Simulation summary

RbAu (Pm$\bar{3}$m, no. 221) | r²SCAN+rVV10 | theoretical direct band gap: 1.744 eV
GeSi$_5$ (P$\bar{3}$m1, no. 164) | PBE | theoretical direct band gap: 0.837 eV
2H-WSe$_2$ | GW (G0W0 from LDA) (remark: doubtful) | theoretical direct band gap: 1.811 eV [expt.: smallest direct gap = 1.69 eV (as the energy of the A exciton, extrapolated to 0 K, by reflectance contrast spectroscopy, on a flake 20 nm thick)]
InSbSTe$_2$, sheet | HSE06 | theoretical direct band gap: 1.468 eV